Formula, Space group, System, Method, Result, lab value
stishovite (SiO2), P42/mnm, at 16 GPa, LDA, electron band mass 0.50 m0, "SiO2 (amorphous): electron mass 0.5 m_e (film, tunnelling effective mass, thermally grown thin oxide, Fowler-Nordheim tunnelling)"
tetragonal ordered In0.5Ga0.5N, P-4m2, -, PBEsol, K_0 158 GPa, -
fluorite-type CoSi2, -, "ε = -3% along [001], all other strain components zero", PBEsol, basal-plane ρ_e-ph at 300 K 8.199 μΩ·cm; phonon-induced electrical resistivity in the c direction at 300 K 8.739 μΩ·cm; electron-phonon mass enhancement parameter λ 0.364; mean free path of electrons at 300 K 11.54 nm, "unstrained CoSi2 (fluorite, Fm-3m): resistivity 15 μΩ cm (298 K, approximate)"
rhombohedral MgGeN2, R3m, -, PET-MAD-S 1.6 (machine-learned potential), G_VRH 81.10 GPa; aggregate Young's modulus Y (VRH) 202.9 GPa; stiffness matrix element C11 272.7 GPa; stiffness matrix element C12 83.91 GPa; stiffness matrix element C13 47.69 GPa; stiffness matrix element C33 316.7 GPa, -
body-centered cubic Ba, -, at 3 GPa, PET-OMAD-S (machine-learned potential), mean atomic volume 44.5 Å³ per atom, "Ba (Im-3m) at ambient pressure: volume 62.50 Å³/atom (5 K, diffraction)"
tetragonal SrC2, -, -, GW (G₀W₀@PBE), "calculated direct gap E_g,dir 4.389 eV", -
rhombohedral AlBN2, R3m, -, PBEsol, lattice constant a 2.844 Å; unit-cell edge length c 27.99 Å; volumetric mass density 3.345 g/cm³; mean nearest-neighbour (NN) spacing 1.654 Å; shortest N nearest-neighbour distance 1.518 Å; d_max from N to its first coordination shell 1.885 Å, -
VTaB2, P-6m2, -, MACE-MPA-0 (machine-learned potential), formation enthalpy 0.07 eV per atom, -
tetragonal ordered Cd0.5Zn0.5Te, P-4m2, -, HSE06@PBE, calculated bandgap 1.73 eV, -
trigonal In2CuAg, P3m1, -, r2SCAN, volumetric mass density 8.419 g/cm³; mean nearest-neighbour (NN) spacing 2.740 Å; lattice constant a 3.214 Å; unit-cell edge length c 8.840 Å; mean In-site bond distance (CN = 12) 3.130 Å, -
zinc-blende CdSe, F-43m, -, PBEsol, electron band mass 0.05 m0, "CdSe (F-43m): electron mass 0.119 m_e (film, doped, 10.5 nm, 4.2 K, cyclotron resonance)"
K4ClF3, Pm-3m, -, PET-OMAD-S (machine-learned potential), mean atomic volume 22.6 Å³ per atom, -